Simulation summary

LuH2, (111) film, about 14 Å thick by GGA-PBE -> N(E) within ~0.2 eV of EF 0.163 states/eV per atom
orthorhombic InAl3P2Sb2 (#42) by DFT-LDA (remark: doubtful: it includes the strain energy of another functional's geometry) -> formation enthalpy -0.27 eV/atom
ZrTa2C3 (P-3m1), (10-10) surface, 8.3 Å film by GGA-PBEsol -> average nearest-neighbor distance ⟨dNN⟩ 2.085 Å, distance between the top and bottom atomic planes of the slab 7.031 Å, closest atom–atom distance 1.990 Å
orthorhombic Ti8C2SeS (#21) by GGA-PBE -> formation enthalpy -0.51 eV/atom
monoclinic Pt2HfS6 (#12), 2D sheet, layer count 2 by r²SCAN+rVV10 -> calculated lowest direct bandgap 1.486 eV
tetragonal FeCl2 (#136), (100) facet, film 8.9 angstroms in thickness by GGA-PBE (remark: not the ground state; doubtful) -> N(E) within ~0.2 eV of EF 0.895 states/eV per atom
hexagonal AgBaAs (#194), (11-20) facet, film 6.8 angstroms in thickness by MACE-MPA-0 (machine-learned potential) -> surface energy per unit area 0.69 J m-2
1T-HfS2 (P-3m1), sheet, 4 layers by DFT-LDA -> ionization potential (IP) 6.57 eV
MgO, (110) facet, film 7.5 angstroms in thickness by PBE+D3(BJ) -> conduction band minimum below the vacuum level 2.75 eV [observed: MgO (Fm-3m): electron affinity = 1 eV]
Al3As2Sb (P3m1) by CHGNet 0.3.0 (machine-learned potential) -> cell volume per atom 25.3 A^3/atom
cubic ordered Ta0.25Nb0.75 (#225), (110) facet, film 11.7 angstroms in thickness by PET-OMat-S (machine-learned potential) -> surface energy per unit area 2.04 J m-2
hexagonal GaTe (#194), 2D sheet, layer count 2 by PBE+D3(BJ) -> average nearest-neighbor distance ⟨dNN⟩ 2.564 Å, geometric thickness (center to center of the outermost atoms) 13.39 Å, mean spacing of neighbouring layers 8.366 Å
monoclinic CuAgCo (#11) by GGA-PBE -> magnetic moment per atom 0.55 μB/atom
orthorhombic ordered ZnSe0.6Te0.4 (#44) by GGA-PBEsol -> orientationally averaged effective hole mass (harmonic average) 0.376 m0, polycrystalline shear modulus in the Voigt-Reuss-Hill approximation 26.70 GPa, aggregate Young's modulus Y (VRH) 69.48 GPa, Poisson's ratio from the Hill-averaged bulk and shear moduli 0.301, polycrystalline P-wave velocity 4.114 km s⁻¹
trigonal VMoSeTe3 (#156) by DFT-LDA -> spin polarization P close to the Fermi level -17.36 %, highest spin moment of any atom 0.956 μB
low quartz (SiO2), (0001) facet, film 7.3 angstroms in thickness by r²SCAN -> calculated lowest direct bandgap 4.368 eV [observed: bulk SiO2 (P42/mnm): optical gap = 8.75 eV (single crystal, 290 K, optical absorption threshold)]
ZrOs2 (P63/mmc), (10-10) surface, 13.4 Å film by vdW-DF2 (remark: doubtful: it includes the strain energy of another functional's geometry) -> surface energy per unit area 2.39 J m-2
monoclinic ReNbSi4 (#12), (100) facet, film 15.8 angstroms in thickness by GGA-PBE -> work function Φ 5.08 eV
Cu2GaAlO4 (P-3m1), neutral Cu vacancy, 32-atom cell, from the pure elements by GGA-PBEsol -> formation energy 1.25 eV
tetragonal NiLiO2 (#141), Ge_Ni, with 25% germanium by GGA-PBE -> N(E) within ~0.4 eV of EF 0.270 states/eV per atom, spin polarization P close to the Fermi level 8.10 %, total spin moment ms of the cell 1.95 μB, highest spin moment of any atom 1.405 μB
SnSi3 (Pmn21), (100) surface, 4.0 Å film, hydrogen-capped by r²SCAN -> ionization potential (IP) 5.19 eV
SiGe (P1), Bi substituting for Ge (site 4 of 4), 1 in 16 by GGA-PBEsol -> unit cell dimension a 3.945 Å, unit cell dimension b 6.842 Å, c-axis length 6.874 Å, mean dopant–neighbour distance over the 4 closest atoms 2.673 Å, ΔV/V (per-atom volumes) 1.903 %
NiAg2Al5 (Pmm2), (110) surface, 7.0 Å film by MACE-MPA-0 (machine-learned potential) -> surface energy per unit area 0.65 J m-2
orthorhombic ZrBaTe6 (#38), 2D sheet, 1 layer thick by PBE+D3(BJ) -> energy of cleavage 0.54 J m-2